Calculations on MgHgCoWO6 [P1] with r²SCAN+U yield a ΔE_f of -1.78 eV atom⁻¹.

Calculations on Li2CuW2O8 [P-1] with PBE yield a maximum local magnetic moment of 0.60 μ_B, a magnetic polarization J of 0.00 T and an energy by which FM order is favored over the best competing order of -4 meV per magnetic atom. Experiment gives it an ordered moment of 0.65 μB (for Cu, 1.5 K, neutron powder diffraction).

Calculations on PdVO4 [I41md] with r²SCAN+rVV10 yield a calculated min. direct gap of 0.23 eV.

Calculations on CsKPd2F6 [Fm-3m] with r²SCAN+rVV10 yield a maximum local magnetic moment of 1.22 μ_B, a magnetic polarization J of 0.00 T and an energy by which FM order is favored over the best competing order of -382 meV per magnetic atom.

Calculations on LuScNiSi2 [C2/m] with r2SCAN yield a maximum local magnetic moment of 0.13 μ_B, a magnetic polarization J of 0.09 T, an unsigned degree of spin polarisation at E_F of 23 % and an energy by which FM order is favored over the best competing order of 23 meV per magnetic atom.

With r2SCAN, we obtain for HfOsBe [Pnma] a volume of 14.2 A^3/atom.

Calculations on V5SnC3H [Pmn21] with PBE yield a bulk modulus K of 200 GPa.

With r²SCAN+rVV10, we obtain for Zn3Te2S [I-4m2] a volume of 25.0 A^3/atom.

With r²SCAN+rVV10, we obtain for defect chalcopyrite CdAl2Te4 [I-4] a ρ_calc of 4.98 g cm⁻³, an energy above the convex hull of competing phases of -25 meV atom⁻¹ and a cohesion energy of 3.24 eV atom⁻¹. In the lab, it shows a density of 5.1 g/cm³ (defect chalcopyrite, structure assignment uncertain).

With r²SCAN+rVV10, we obtain for CuMnSeI [Pmm2] a ΔE_f of -0.49 eV atom⁻¹.

With r2SCAN, we obtain for RbMg2AlSe4 [I-42m] a ΔE_f of -1.30 eV atom⁻¹.

Calculations on Pb3EuCl8 [R-3m] with r²SCAN+rVV10 (remark: the magnetic order is undecided) yield a magnetic moment per atom of 0.58 μ_B/atom.

With r2SCAN, we obtain for VFe3 [P4/mmm] a magnetic moment per atom of 1.40 μ_B/atom.

Calculations on LaGdCoAlO6 [P-1] with r²SCAN+U (remark: the magnetic order is undecided) yield a magnetic moment per atom of 0.00 μ_B/atom.

Calculations on Fe2V4O13 (iron tetrapolyvanadate) [C2] with r²SCAN+U yield a ρ_calc of 1.99 g cm⁻³. Experimentally, Fe2V4O13 (phase not stated) has a density of 3.12 g/cm³ (crystalline phase).

Calculations on the (101) surface of Ta2Si (ditantalum silicide) [I4/mcm] with r2SCAN yield a surface energy of 2.78 J/m^2.

Calculations on ReAlSi [I4mm] with r2SCAN yield a ρ_calc of 9.92 g cm⁻³, an energy above the convex hull of competing phases of -113 meV atom⁻¹ and a cohesion energy of 5.78 eV atom⁻¹.

With r²SCAN+D4, we obtain for Cd(OH)F·2H2O [Cm] a ΔE_f of -1.27 eV atom⁻¹.

Calculations on β-cristobalite silica [Fd-3m] with r2SCAN yield a bulk modulus K of 157 GPa. In experiments on SiO2 (amorphous, fused silica), the bulk modulus is 36.6 GPa.

Calculations on cinnabar mercury telluride with r²SCAN+D4 yield a ΔE_f of -0.16 eV atom⁻¹. In experiments on HgTe (F-43m), the formation enthalpy is -33.89 kJ/mol, or -0.1756 eV/atom.

Calculations on TiFe6Al6 [P6/mmm] with r2SCAN yield a magnetic moment per atom of 0.90 μ_B/atom.

With HSE06, we obtain for RbBiO3 [Cmcm] a calculated electronic band gap of 1.98 eV.

Calculations on Ba2Ag2W3O12 [P1] with r2SCAN yield a ΔE_f of -2.25 eV atom⁻¹.

With r2SCAN, we obtain for GdAgTl6 [Fm-3m] a ΔE_f of -0.06 eV atom⁻¹.